Calculated properties

| Formula | Symmetry | Case | Method | Remark | Result | expt. |
|---|---|---|---|---|---|---|
| Ca3SnSe4 | R-3m | temperature: 300 | Boltzmann equation in r2SCAN | - | lattice thermal conductivity (κxx + κyy + κzz)/3 at 300 K (r2SCAN, BTE) 1.60 W/m·K; lattice contribution to the thermal conductivity along the least conducting axis at 300 K, calculated by solving the BTE with the r²SCAN functional 1.38 W/m·K; κL anisotropy (max/min) at 300 K from the r²SCAN phonon BTE 1.24; mean relative spectral width of the phonon modes at 300 K from Boltzmann transport theory at the r²SCAN level 4.80 %; Wigner coherence term as a fraction of the total lattice thermal conductivity at 300 K (r2SCAN, Boltzmann transport) 18.34 % | - |
| OsCaSi2 | No. 11 | - | r2SCAN meta-GGA | - | total magnetic moment per atom 0.0 μ_B/atom | - |
| NiZr2 | No. 139 | - | r2SCAN meta-GGA | - | total magnetic moment per atom 0.0 μ_B/atom | - |
| AgYTe2 | No. 113 | - | a model fitted to full electron-phonon transport (PBEsol, on bands fitted to HSE06's, with spin-orbit coupling) | - | maximum p-type power factor (direction-averaged, from a model fitted to full matrix elements) 9.0 μW/(cm K²); maximum n-type power factor (direction-averaged, from a model fitted to full matrix elements) 6.6 μW/(cm K²) | - |
| V2Ce5O12 | No. 12 | - | r2SCAN+U | - | total magnetic moment per atom 0.3 μ_B/atom | - |
| layered lithium chromium oxide | No. 166 | - | Boltzmann equation in r2SCAN+U | without scattering by spins | κL,max/κL,min at 300 K from the r²SCAN+U phonon BTE 3.83; smallest eigenvalue of the κ_lat tensor (r2SCAN+U, T = 300 K) 5.29 W/m·K; κl,avg (300 K, phonon BTE, r2SCAN+U) 15.27 W/m·K | - |
| Ag3Pd2Nd | No. 44 | - | r2SCAN meta-GGA | - | volume per atom 19 Å³ per atom | - |
| Mn2RaP2 | No. 139 | temperature: 300, mass of: P, mass: 74.9 | Boltzmann equation in r2SCAN, with P's mass set to 74.9 | without scattering by spins | r2SCAN lattice thermal conductivity κ_lat in the b direction at 300 K from the Boltzmann transport equation with one element's mass altered 5.67 W/m·K; lattice thermal conductivity along the c axis at 300 K (BTE, r2SCAN, one element's mass modified) 2.89 W/m·K | - |
| TaMnO4 | No. 13 | - | r2SCAN meta-GGA | - | incompressibility 190 GPa | - |
| actinium sulfide | No. 167 | - | HSE06 hybrid DFT | - | calculated band-gap energy 4.0 eV | - |
| Zr3S | No. 63 | - | r2SCAN meta-GGA | - | volume per atom 20 Å³ per atom | - |
| Ga7Cu2Y3 | No. 65 | - | r2SCAN meta-GGA | - | red-green coordinate a* minus yellow-blue coordinate b* 0.8 | - |
| AlPdLu | No. 189 | - | r2SCAN meta-GGA | - | rigidity modulus 32 GPa; Young modulus 87 GPa | - |
| MoLuO4 | No. 13 | - | r2SCAN meta-GGA | - | volume per atom 12 Å³ per atom | - |
| BeZnSi2N4 | No. 82 | - | r2SCAN meta-GGA | - | largest eigenvalue of κ_lat (r2SCAN, phonon BTE, T = 300 K) 61.41 W/m·K; bulk-normalised phonon thermal conductivity κph/κph,bulk at grain size d = 50 nm and T = 300 K (r2SCAN) 27.4 % | - |
| Y3CaSe4 | No. 139 | - | r2SCAN+rVV10 | - | calculated band-gap energy 0.0 eV | - |
| La4Bi3Se | P2/c | - | r2SCAN+rVV10 | - | total magnetic moment per atom 0.0 μ_B/atom | - |
| BiSn4In | No. 12 | - | G0W0 from r2SCAN | - | G0W0 quasiparticle lifetime of electrons 2 eV above the Fermi level 11.6 fs; inelastic mean free path of electrons at 2 eV from one-shot GW 13.5 nm; inelastic mean free path of electrons at 5 eV from one-shot GW 1.63 nm; hot-hole lifetime at 2 eV (G0W0) 8.1 fs; inelastic scattering length of holes at 2 eV in the G0W0 approximation 7.8 nm | - |
| InKTe2 | No. 122 | - | r2SCAN+rVV10 | - | total magnetic moment per atom 0.0 μ_B/atom | - |
| ε-cobalt monosilicide | - | - | r2SCAN+rVV10 | - | incompressibility 251 GPa | bulk modulus 207 GPa |
| ZrHfSrBaO6 | No. 216 | - | DD-r2SCANH with spin-orbit coupling | - | DD-r²SCANH direct–fundamental gap difference Eg,dir − Eg 0.00 eV | - |
| AgGaSeS | Cc | - | HSE06 hybrid DFT | - | calculated smallest direct band-gap energy Eg,dir 1.80 eV; calculated fundamental gap including spin–orbit effects 1.78 eV | AgGaSeS (alloy, I-42d): band gap 2.33 eV (nanostructure, UV-vis absorption edge extrapolation) |
| Os3ScB4 | No. 63 | - | r2SCAN meta-GGA | - | rigidity modulus 186 GPa; Young modulus 465 GPa | - |
| Al4Mo2Zr | No. 139 | (1 1 2) face | r2SCAN meta-GGA | - | vacuum work function 4.4 eV | - |
| Ti2ScN2 | No. 12 | - | r2SCAN meta-GGA | - | volume per atom 12 Å³ per atom | - |
| Ni2CuO4 | No. 227 | double counting: fixed, bands: r2scan, kelvin: 300 | r2SCAN+DMFT at 300 K with a fixed double counting, paramagnetic, with an assumed rate for phonons | - | ρ (paramagnetic, DMFT, T = 300 K) 109 uOhm cm | - |
| VAlSe2O8 | No. 14 | - | r2SCAN+U+rVV10 | - | total magnetic moment per atom 0.0 μ_B/atom | - |
| Os2YSi2 | No. 139 | - | Meep, on r2SCAN | - | wire-grid PER at 365 nm 21.2 dB; WGP transmittance at 365 nm 67 % | - |
| In2Cu3 | No. 164 | - | r2SCAN meta-GGA | - | r2SCAN electron-phonon resistivity at 300 K in the lowest-resistivity direction 6.14 uOhm cm; resistivity ratio of the least conductive to the most conductive direction at the r2SCAN level 1.21; ρph(77 K) from Ziman's formula with r2SCAN 1.30 uOhm cm; temperature coefficient of the phonon-limited resistivity at 300 K in r2SCAN 0.348 % per K; Drude relaxation time at 300 K (r2SCAN) 15.6 fs; Drude plasma frequency calculated with r2SCAN 6.94 eV | - |
| wolframite-type magnesium tungstate | - | - | r2SCAN+U, of the electrons alone, at long wavelengths | - | birefringence Δn 0.206; real part of the refractive index 2.015 | refractive index 2.016 (at 1064 nm, middle principal value, prisms) |
| SnCaSr | No. 62 | - | Meep, on r2SCAN with the gap of HSE06 | - | flat-lens zone efficiency at λ = 633 nm 11 % | - |
| Sc6GeSe5 | No. 12 | (1 3 1) face | r2SCAN meta-GGA | - | vacuum work function 3.1 eV | - |